Computed values

With GGA-PBE, we obtain for β-stannous fluoride a calculated smallest direct gap of 3.749 eV.

Calculations on aluminum antimonide (AlSb) (R-3m) (at p = 8 GPa) with LDA yield a volume of 19.8 Å³/atom. When AlSb (F-43m) at ambient pressure is measured, the volume is 28.86 Å³/atom (diffraction).

Calculations on NbAl2 (I4/mmm) with GGA-PBE yield a density of states within about 0.2 eV of the Fermi level of 0.712 states/eV per atom and a mean Fermi velocity of 4.516 10⁵ m/s.

With PET-MAD-S 1.6 (machine-learned potential), we obtain for the hafnium niobium sulfide HfNb3S8 (C2/m) (remark: doubtful: it includes the strain energy of another functional's geometry) an energy relative to the P-3m1 order of -0.184 meV/atom.